According to PBEsol, TiMoVC2 [R3m] has a density of states within about 0.2 eV of the Fermi level of 0.407 states/eV per atom, a shear modulus (Hill average) of 141.3 GPa, a Young's modulus (Hill average) of 356.1 GPa, an elastic constant C11 of 470.2 GPa, an elastic constant C12 of 103.8 GPa and an elastic constant C13 of 155.9 GPa.
At the LDA level, ZnSc [Fd-3m] (on the lattice of LiZn) shows a density of states within about 0.2 eV of the Fermi level of 1.768 states/eV per atom and a mean Fermi velocity of 2.136 10⁵ m/s.
According to optB88-vdW, WSi [P-6m2] has a density of states within about 0.2 eV of the Fermi level of 0.329 states/eV per atom and a mean Fermi velocity of 4.886 10⁵ m/s.
At the PBE level, Al3Pt2 [P-3m1] (at 20 GPa) shows a density of states within about 0.2 eV of the Fermi level of 0.166 states/eV per atom.
At the PBEsol level, AlMoNbTi [F-43m] (remark: doubtful) shows a density of states within about 0.2 eV of the Fermi level of 0.365 states/eV per atom.
According to SCAN, Bi2K [Fd-3m] (remark: doubtful) has a density of states within about 0.2 eV of the Fermi level of 0.276 states/eV per atom.
At the r2SCAN+rVV10 level, Heusler SnPd2Ti shows a density of states within about 0.2 eV of the Fermi level of 0.582 states/eV per atom and a mean Fermi velocity of 3.719 10⁵ m/s.
According to LDA, AlPbGeH [P3m1] has a density of states within about 0.2 eV of the Fermi level of 0.119 states/eV per atom.
According to PBE, CuIrW2 [Pmm2] has a density of states within about 0.2 eV of the Fermi level of 0.661 states/eV per atom and a mean Fermi velocity of 3.944 10⁵ m/s.
At the TPSS level, TaTiC [P3m1] (on the lattice of TaVC) shows a density of states within about 0.2 eV of the Fermi level of 0.820 states/eV per atom and a mean Fermi velocity of 3.129 10⁵ m/s.
According to r2SCAN, WVCP [R3m] has a density of states within about 0.2 eV of the Fermi level of 0.486 states/eV per atom, a mean Fermi velocity of 3.664 10⁵ m/s, a Drude plasma energy (mean over directions) of 4.051 eV, a Drude plasma energy (in the basal plane) of 4.454 eV, a Drude plasma energy (along c) of 3.092 eV and a resistivity times mean free path, ρλ (mean over directions) of 12.73 10⁻¹⁶ Ω m².
According to rev-vdW-DF2, fcc Ir [Fm-3m] (at 2.5 GPa) has a density of states within about 0.2 eV of the Fermi level of 0.936 states/eV per atom, a mean Fermi velocity of 7.750 10⁵ m/s, a Drude plasma energy (mean over directions) of 10.55 eV and a resistivity times mean free path, ρλ (mean over directions) of 3.701 10⁻¹⁶ Ω m². When Ir (Fm-3m) is measured, the product of resistivity and mean free path is 3.8 10⁻¹⁶ Ω m² (film, 295 K, by Fuchs' model, Fuchs-Sondheimer fit of resistivity against thickness).
According to PBEsol, WHfTaC3 [I4mm] has a density of states within about 0.2 eV of the Fermi level of 0.326 states/eV per atom, a shear modulus (Hill average) of 206.1 GPa, a Young's modulus (Hill average) of 511.4 GPa, an elastic constant C11 of 581.7 GPa, an elastic constant C12 of 273.4 GPa and an elastic constant C13 of 129.0 GPa.
At the LAK level, Sc3In [Pm-3m] shows a density of states within about 0.2 eV of the Fermi level of 1.691 states/eV per atom and a mean Fermi velocity of 2.113 10⁵ m/s.
According to LDA (VWN), LaAlGe [I41md] (at 1.5 GPa) (remark: doubtful) has a density of states within about 0.2 eV of the Fermi level of 0.184 states/eV per atom.
At the AM05 level, TaRuNiAl [P4mm] shows a density of states within about 0.2 eV of the Fermi level of 0.840 states/eV per atom and a mean Fermi velocity of 3.400 10⁵ m/s.
At the PBEsol level, hexagonal Ag2O [P-3m1] shows a density of states within about 0.2 eV of the Fermi level of 0.630 states/eV per atom, a mean Fermi velocity of 3.842 10⁵ m/s, a shear modulus (Hill average) of 28.83 GPa, a Young's modulus (Hill average) of 80.32 GPa, an elastic constant C11 of 149.4 GPa and an elastic constant C12 of 87.28 GPa.
At the LDA level, Ti2CN [P4/mmm] (on the lattice of Zr2CN) shows a density of states within about 0.2 eV of the Fermi level of 0.420 states/eV per atom, a mean Fermi velocity of 4.824 10⁵ m/s, a shear modulus (Hill average) of 94.22 GPa, a Young's modulus (Hill average) of 205.7 GPa, an elastic constant C11 of 244.0 GPa and an elastic constant C12 of -43.93 GPa. In the lab, unstrained Ti2CN (alloy, Fm-3m) shows a Young's modulus of 430 GPa (sound velocity).
At the r2SCAN level, LiLaSi3 [I4mm] (on the lattice of LaRhSi3) shows a density of states within about 0.2 eV of the Fermi level of 0.349 states/eV per atom, a Drude plasma energy (mean over directions) of 5.729 eV, a Drude plasma energy (in the basal plane) of 6.826 eV, a Drude plasma energy (along c) of 2.298 eV, a resistivity times mean free path, ρλ (mean over directions) of 13.00 10⁻¹⁶ Ω m² and a resistivity times mean free path, ρλ (in the basal plane) of 9.356 10⁻¹⁶ Ω m².
At the BLYP level, Hf2CN [R3m] shows a density of states within about 0.2 eV of the Fermi level of 0.353 states/eV per atom and a mean Fermi velocity of 4.918 10⁵ m/s.
According to PBE, HfTa3C4 [P4/mmm] (on the lattice of Ta3TiC4) has a density of states within about 0.2 eV of the Fermi level of 0.296 states/eV per atom.
At the PBE level, hcp strontium shows a density of states within about 0.2 eV of the Fermi level of 1.375 states/eV per atom and a mean Fermi velocity of 2.501 10⁵ m/s.
According to PBE, rock-salt cadmium(II) oxide (at 6 GPa) (remark: doubtful) has a density of states within about 0.2 eV of the Fermi level of 0.039 states/eV per atom.
At the PBEsol level, In2Li3 [R-3m] shows a density of states within about 0.2 eV of the Fermi level of 0.209 states/eV per atom, a Drude plasma energy (mean over directions) of 5.442 eV, a Drude plasma energy (in the basal plane) of 5.786 eV, a Drude plasma energy (along c) of 4.680 eV, a resistivity times mean free path, ρλ (mean over directions) of 16.65 10⁻¹⁶ Ω m² and a resistivity times mean free path, ρλ (in the basal plane) of 14.89 10⁻¹⁶ Ω m².
According to LDA (VWN), TaTiC2 [R-3m] has a density of states within about 0.2 eV of the Fermi level of 0.297 states/eV per atom and a mean Fermi velocity of 6.676 10⁵ m/s.
At the revPBE level, NiCuSn [I4mm] (on the lattice of NiCuAl) shows a density of states within about 0.2 eV of the Fermi level of 0.323 states/eV per atom and a mean Fermi velocity of 7.221 10⁵ m/s.
According to PBEsol, B2 AuLu has a density of states within about 0.2 eV of the Fermi level of 0.481 states/eV per atom, a mean Fermi velocity of 7.166 10⁵ m/s, a shear modulus (Hill average) of 40.37 GPa, a Young's modulus (Hill average) of 107.8 GPa, an elastic constant C11 of 149.9 GPa and an elastic constant C12 of 88.14 GPa.
At the vdW-DF-C09 level, Mo [Im-3m] (at 10 GPa) shows a density of states within about 0.2 eV of the Fermi level of 0.616 states/eV per atom and a mean Fermi velocity of 8.223 10⁵ m/s.
At the PBE level, Ti2PtRh [P4/mmm] (on the lattice of RhPtAl2) shows a density of states within about 0.2 eV of the Fermi level of 1.313 states/eV per atom and a mean Fermi velocity of 3.380 10⁵ m/s.
According to r2SCAN, fluorite-type niobium dihydride (+2.4% uniaxial strain along [001]) has a density of states within about 0.2 eV of the Fermi level of 0.328 states/eV per atom, a mean Fermi velocity of 5.516 10⁵ m/s, a Drude plasma energy (mean over directions) of 5.998 eV, a Drude plasma energy (in the basal plane) of 5.862 eV, a Drude plasma energy (along c) of 6.263 eV and a resistivity times mean free path, ρλ (mean over directions) of 8.193 10⁻¹⁶ Ω m².
At the PBEsol level, InNi2Sc [Fm-3m] shows a density of states within about 0.2 eV of the Fermi level of 0.612 states/eV per atom, a mean Fermi velocity of 4.894 10⁵ m/s, a shear modulus (Hill average) of 58.48 GPa, a Young's modulus (Hill average) of 153.3 GPa, an elastic constant C11 of 184.0 GPa and an elastic constant C12 of 110.5 GPa.
According to r2SCAN, W [Im-3m] (-3% biaxial strain in the (001) plane) has a density of states within about 0.2 eV of the Fermi level of 0.421 states/eV per atom, a mean Fermi velocity of 8.761 10⁵ m/s, a Drude plasma energy (mean over directions) of 7.985 eV, a Drude plasma energy (in the basal plane) of 8.093 eV, a Drude plasma energy (along c) of 7.763 eV and a resistivity times mean free path, ρλ (mean over directions) of 7.839 10⁻¹⁶ Ω m². As measured, W (Im-3m) has a product of resistivity and mean free path of 10.1 10⁻¹⁶ Ω m² (film, by Fuchs' model, Fuchs-Sondheimer fit of resistivity against thickness). As measured, unstrained W (Im-3m) has a plasma energy of 7 eV (infrared surface-wave interferometry), a plasma energy of 6.4 eV and a plasma energy of 6.2 eV (295 K, Drude fit).